How well do first-principles methods describe C6H4N2Se (P21/c)?

Volume
- calculated, r²SCAN+D3(BJ): 11.81 Å³/atom
- calculated, PET-OMAD-S+D3(BJ) (machine-learned potential): 11.09 Å³/atom
- calculated, r²SCAN+rVV10: 11.7 Å³/atom
- calculated, HSE06+D3(BJ): 11.88 Å³/atom
- calculated, rVV10: 11.83 Å³/atom
- expt.: 12.63 Å³/atom (291 K, diffraction)